- Eu3S4 (I-43d): DFT-PBEsol a 8.398 Å; vs measured: a = 8.537 Å (Th3P4 type)
- TiOCl (Pmmn): PBE0 a 3.405 Å, b 3.772 Å, lattice parameter c 8.969 Å; vs measured: a = 3.786, c = 8.045 Å (orthorhombic undistorted, diffraction, on the paper's own axes)
- vacancy-ordered double perovskite Cs2TeBr6: optB86b-vdW a 10.882 Å; vs measured: a = 10.916 Å (single crystal, 293 K, single-crystal X-ray diffraction)
- Pr2Te4O11 (C2/c): vdW-DF2 a 13.133 Å, b 5.410 Å, lattice parameter c 16.893 Å, unit cell parameter beta 105.87 deg
- Li2WO6Te (P21/c): BEEF-vdW a 5.447 Å, b 13.386 Å, lattice parameter c 8.618 Å, unit cell parameter beta 124.76 deg
- CeAl2 (Fd-3m): vdW-DF-cx a 7.900 Å; vs measured: a = 8.06 Å (C15 (Cu2Mg type), diffraction)
- B6O (R-3m): revTPSS a 5.373 Å, lattice parameter c 12.268 Å; vs measured: a = 5.367, c = 12.325 Å
- Cs2Ba3P4O14 (P212121): r2SCAN0 a 8.981 Å, b 9.612 Å, lattice parameter c 18.722 Å; vs measured: a = 9.017, b = 9.606, c = 18.689 Å (296 K, diffraction, on the paper's own axes)
- InAs: DFT (r2SCAN) a 6.110 Å; vs measured: a = 6.06 Å (unstrained)
- mullite-type Mn2BiO5: HSEsol a 7.486 Å, b 8.465 Å, lattice parameter c 5.680 Å; vs measured: a = 7.53, b = 8.528, c = 5.754 Å (orthorhombic Pbam, phase P1 (magnetic ground state), 10 K, synchrotron powder XRD, on the paper's own axes)
- CdP4 (P21/c): revTPSS a 5.280 Å, b 5.156 Å, lattice parameter c 7.627 Å, unit cell parameter beta 98.98 deg; vs measured: a = 5.27, b = 5.19, c = 7.66 Å (X-ray diffraction, on the paper's own axes)
- rock-salt NaBr (Fm-3m): hybrid DFT (HSE06) a 5.994 Å; vs measured: a = 5.94 Å (NaCl structure, x-ray diffraction)
- dolomite CaMg(CO3)2 (R-3): SCAN a 4.794 Å, lattice parameter c 15.867 Å; vs measured: a = 4.84, c = 15.95 Å (dolomite)
- nickelphosphide (Ni3P): r2SCAN+D4 a 8.838 Å, lattice parameter c 4.315 Å; vs measured: a = 8.956, c = 4.389 Å (Ni3P type, annealed at 700 C, multiphase sample, XRD)
- B-type Sm2O3: AM05 a 14.165 Å, b 3.596 Å, lattice parameter c 8.810 Å, unit cell parameter beta 100.00 deg; vs measured: a = 14.16, b = 3.621, c = 8.84 Å (powder X-ray diffraction, on the paper's own axes)
- Sr2V3O18Se5 (Pnma): SCAN a 16.695 Å, b 10.635 Å, lattice parameter c 9.047 Å; vs measured: a = 16.921, b = 10.644, c = 9.059 Å (293 K, diffraction, on the paper's own axes)
- AlB2-type MnB2: r2SCAN0 a 3.040 Å, lattice parameter c 3.172 Å; vs measured: a = 3.007, c = 3.037 Å (AlB2 type)
- InI (Cmcm): revPBE (remark: it relaxed far from the starting structure) a 5.086 Å, b 19.434 Å, lattice parameter c 5.098 Å; vs measured: a = 4.75, b = 12.76, c = 4.91 Å (diffraction, on the paper's own axes)
- EuPO4 (P21/c): r2SCAN0 a 6.325 Å, b 6.857 Å, lattice parameter c 7.998 Å, unit cell parameter beta 126.25 deg; vs measured: b = 6.862 Å (diffraction, on the paper's own axes)
- CeB6 (Pm-3m): revPBE+D3 a 4.076 Å; vs measured: a = 4.14 Å (CaB6 type (D21))
- half-Heusler SnPdHf: SCAN a 6.279 Å; vs measured: a = 6.299 Å (diffraction)
- monoclinic W2YbKO8: optB86b-vdW a 10.639 Å, b 10.328 Å, lattice parameter c 7.507 Å, unit cell parameter beta 130.70 deg
- CrK2O4 (Pnma): vdW-DF2 a 7.731 Å, b 6.015 Å, lattice parameter c 10.515 Å; vs measured: a = 7.663, b = 5.922, c = 10.388 Å (diffraction, on the paper's own axes)
- GaTi2 (P63/mmc): revPBE a 4.558 Å, lattice parameter c 5.514 Å; vs measured: a = 4.51, c = 5.5 Å (Ni2In type, approximate composition, X-ray diffraction)